Calculated properties

| Formula | Symmetry | System | observed | Theory | Remark | Result |
|---|---|---|---|---|---|---|
| In6N4PAs | P3m1 | C substituting for N (site 3 of 4), 1 in 12 | - | r2SCAN | - | lattice constant a 3.733 Å; lattice constant c 18.94 Å; mean distance from the doped site to its 4 nearest neighbours 2.205 Å; change in volume per atom 0.305 % |
| MgCo6P4 | P-6m2, No. 187 | - | a = 6.609, c = 3.38 Å (diffraction) | r2SCAN | - | lattice constant a 6.496 Å; lattice constant c 3.344 Å |
| GaB3N3P | P3m1, No. 156 | - | - | r2SCAN | - | lattice constant a 2.892 Å; lattice constant c 9.629 Å |
| TiAu2 | I4/mmm, No. 139 | Bi at the Au position, substituted fraction x = 1/18 | - | r2SCAN | - | lattice constant a 3.443 Å; lattice constant c 8.769 Å; mean distance from the doped site to its 10 nearest neighbours 2.928 Å; change in volume per atom 2.680 % |
| SrCaMnSe3 | Cmcm, No. 63 | - | - | r2SCAN | not the ground state | lattice constant a 4.199 Å; lattice constant b 13.79 Å; lattice constant c 11.14 Å |
| BaPdI4O12 | P1, No. 1 | - | - | PBEsol | - | lattice constant a 5.789 Å; lattice constant b 7.293 Å; lattice constant c 7.910 Å |
| Mg2Sc2Au2AgZn | P-4m2, No. 115 | - | - | r2SCAN | - | lattice constant a 4.694 Å; lattice constant c 6.613 Å |
| InAu3Sn | Pmmn, No. 59 | - | - | r2SCAN | - | lattice constant a 3.908 Å; lattice constant b 5.597 Å; lattice constant c 9.768 Å; density 12.81 g/cm³; mean distance to the nearest neighbour 2.793 Å; shortest distance between two atoms 2.776 Å |
| AgCuIn4 | Cccm, No. 66 | Ni at the Cu position, substituted fraction x = 1/6 | - | r2SCAN | - | lattice constant a 5.482 Å; lattice constant b 9.575 Å; lattice constant c 9.529 Å; mean distance from the doped site to its 10 nearest neighbours 2.800 Å; change in volume per atom -0.544 % |
| Cu2ZnSiS2Se2 | C2 | I substituting for S, 1 in 8 | - | r2SCAN | - | lattice constant a 12.35 Å; lattice constant b 5.388 Å; lattice constant c 5.419 Å; mean distance from the doped site to its 4 nearest neighbours 2.709 Å; change in volume per atom 3.588 % |
| SrAgCuGe2 | I-4m2, No. 119 | - | - | r2SCAN | - | lattice constant a 4.376 Å; lattice constant c 10.46 Å |
| CaPtGa6 | P4/mmm | - | - | r2SCAN | - | lattice constant a 4.282 Å; lattice constant c 8.211 Å |
| HfSi2C3 | Imm2, No. 44 | La at the Hf position, substituted fraction x = 1/9 | - | r2SCAN | - | lattice constant a 3.216 Å; lattice constant b 9.960 Å; lattice constant c 4.554 Å; mean distance from the doped site to its 4 nearest neighbours 2.403 Å; change in volume per atom 1.153 % |
| Ca2AuZn2As3 | P63/mmc, No. 194 | P at the As position (3-fold site), substituted fraction x = 1/18 | - | r2SCAN | - | lattice constant a 4.276 Å; lattice constant c 21.86 Å; mean distance from the doped site to its 3 nearest neighbours 2.381 Å; change in volume per atom -0.662 % |
| CsCaI3 | Cmcm | Br substituting for I (5-fold site), 1 in 18 | - | HSE06 | - | lattice constant a 4.663 Å; lattice constant b 16.07 Å; lattice constant c 12.05 Å; mean distance from the doped site to its 2 nearest neighbours 2.946 Å; change in volume per atom -0.952 % |
| tetrataenite (NiFe) | - | Re at the Ni position, 25% Re doping | - | r2SCAN | - | lattice constant a 2.526 Å; lattice constant c 3.637 Å; mean distance from the doped site to its 12 nearest neighbours 2.542 Å; change in volume per atom 3.973 % |
| D024 TiPd3 | P63/mmc, No. 194 | Bi at the Ti position (site 2 of 2), substituted fraction x = 1/12 | - | r2SCAN | - | lattice constant a 5.534 Å; lattice constant c 9.029 Å; mean distance from the doped site to its 12 nearest neighbours 2.852 Å; change in volume per atom 1.415 % |
| Mg2Sc2Ir4B | I4/mmm, No. 139 | Al at the Mg position, substituted fraction x = 1/8 | - | r2SCAN | - | lattice constant a 6.004 Å; lattice constant c 7.533 Å; mean distance from the doped site to its nearest neighbour 2.247 Å; change in volume per atom -0.490 % |
| MgRh4ZnGa2 | P4/mmm, No. 123 | Co at the Zn position, substituted fraction x = 1/4 | - | r2SCAN | - | lattice constant a 4.252 Å; lattice constant c 6.008 Å; mean distance from the doped site to its 8 nearest neighbours 2.574 Å; change in volume per atom -0.121 % |
| chalcopyrite CuGaS2 | - | Ca at the Cu position, substituted fraction x = 1/10 | - | r2SCAN | - | lattice constant a 5.397 Å; lattice constant c 10.64 Å; mean distance from the doped site to its 4 nearest neighbours 2.647 Å; change in volume per atom 4.255 % |
| Heusler MgPd2Sb | - | - | a = 6.452 Å (full Heusler (MnCu2Al type), 300 K, powder XRD) | r2SCAN | - | lattice constant a 6.489 Å |
| Eu2SO6 | C2/c | - | - | PBEsol | - | lattice constant a 13.56 Å; lattice constant b 4.195 Å; lattice constant c 8.132 Å |
| AgCu6 | R-3 | - | - | r2SCAN | - | lattice constant a 6.850 Å; lattice constant c 6.363 Å |
| Ag2NiGaF8 | Cmmm, No. 65 | - | - | r2SCAN | - | lattice constant a 7.116 Å; lattice constant b 7.457 Å; lattice constant c 6.107 Å |